Computed values

Formula & Space group & Functional & Remark & ΔE_f [eV/atom] & experiment \\
\hline
TaMoS2Se2 & P-6m2 & PBE+D3(BJ) & - & -0.9 & - \\
barium tantalum titanium oxide (Ba₃TaTi₂O₉) & P4/mmm & DFT (PBE) & doubtful: it includes the strain energy of another functional's geometry & -3.0 & - \\
strontium calcium ruthenium oxide (Sr₂CaRu₃O₉) & Cmmm & SevenNet-0 (machine-learned potential) & - & -1.7 & - \\
AlB2-type CaGa₂ & - & PET-OMAD-S (machine-learned potential) & doubtful: it relaxed to a cell whose proportions differ from the given one's by over 8% & -0.5 & CaGa2 (P63/mmc): formation enthalpy = -116 kJ/mol (give or take 0.05, at 298 K, by liquid-gallium solution calorimetry) \\
ordered InSb₀.₇₅As₀.₂₅ & P4̄3m & AM05 & - & -0.1 & - \\
ordered In₁.₅Al₀.₅O₃ & R3 & rSCAN & doubtful: it includes the strain energy of another functional's geometry & -2.1 & - \\
Ta3WC4 & Pm-3m & r2SCAN+D3(BJ)+SOC & - & -0.5 & - \\
sodium sulfide (NaS) & F4̄3m & PBE+D3(BJ) & - & -0.1 & NaS (P-62m): formation enthalpy = -1.03 eV/atom (298 K) \\
Mg₂TlAl intermetallic & F4̄3m & PBEsol+D3 & doubtful: it includes the strain energy of another functional's geometry & 0.1 & - \\
indium gold chloride (In₂AuCl₃) & P3̄m1 & DFT (r2SCAN) & - & -0.6 & - \\
silver indium antimonide (Ag₉InSb₂) & P6̄m2 & optB88-vdW & - & 0.1 & - \\
HfZrGe₂O₈ & I4̄ & DFT (PBEsol) & - & -2.7 & - \\
Zr₁₀AlPb₆Sn intermetallic & P3̄1m & SevenNet-l3i5 (machine-learned potential) & - & -0.3 & - \\
Au₂Ga₂Se₃Te & P3m1 & DFT (LDA) & doubtful: it includes the strain energy of another functional's geometry & 0.0 & - \\
Cd₂PdIn intermetallic & F4̄3m & MACE-MPA-0 (machine-learned potential) & - & -0.1 & - \\
ordered Sn₀.₂Ge₀.₈S & I4/mmm & DFT (r2SCAN) & doubtful: it includes the strain energy of another functional's geometry & -0.2 & - \\
lithium titanium nickel oxide (Li₄Ti₅Ni₃O₁₆) & Cm & PBE+U & - & -2.7 & - \\
thorium platinum germanide (ThPt₂Ge₂) & I4/mmm & r2SCAN+SOC & doubtful: it includes the strain energy of another functional's geometry & -0.8 & - \\
ordered Si₀.₅Sn₀.₅ & Pm3̄m & DFT (LDA) & - & 0.5 & - \\
rubidium lanthanum gold oxide (RbLaAu₄O₈) & I4̄ & SCAN & doubtful: it includes the strain energy of another functional's geometry & -1.2 & - \\
cubic SrZrO₃ & Pm3̄m & LAK & - & -3.6 & SrZrO3 (Pnma): formation enthalpy = -1767.3 kJ/mol (298 K) \\
BPO4 & I222 & PBEsol+D3 & doubtful: it includes the strain energy of another functional's geometry & -2.1 & - \\
gallium aluminum oxide (GaAlO₃) & R32 & DFT (LDA) & doubtful: it includes the strain energy of another functional's geometry & -2.8 & - \\
fluorite-type PtAl₂ & Fm3̄m & DFT (r2SCAN) & - & -1.0 & formation enthalpy = -252 kJ/mol (quoted from the de Boer and Pretorius compilations) \\
CoCuAl₄ intermetallic & P4/mmm & DFT (PBE) & doubtful: it includes the strain energy of another functional's geometry & -0.2 & - \\
FeRu intermetallic & Pm3̄m & MACE-MPA-0 (machine-learned potential) & - & 0.2 & - \\
molybdenum rhenium telluride (Mo₃ReTe₈) & Pmm2 & rVV10 & - & -0.1 & - \\
In3GaN4 & Cm & DFT (PBE) & - & 0.0 & - \\
lead strontium zirconium oxide (PbSrZr₂O₆) & Cm & MACE-MPA-0 (machine-learned potential) & - & -3.0 & - \\
AlB2-type HfB₂ & P6/mmm & SCAN & - & -1.0 & formation enthalpy = -80 kcal/mol (298 K) \\
beryllium cadmium zinc oxide (BeCd₄Zn₃O₈) & Pm & r2SCAN+D4 & doubtful: it includes the strain energy of another functional's geometry & -1.5 & - \\
magnesium cadmium zinc oxide (Mg₃CdZn₄O₈) & Pm & MACE-MPA-0 (machine-learned potential) & - & -2.0 & - \\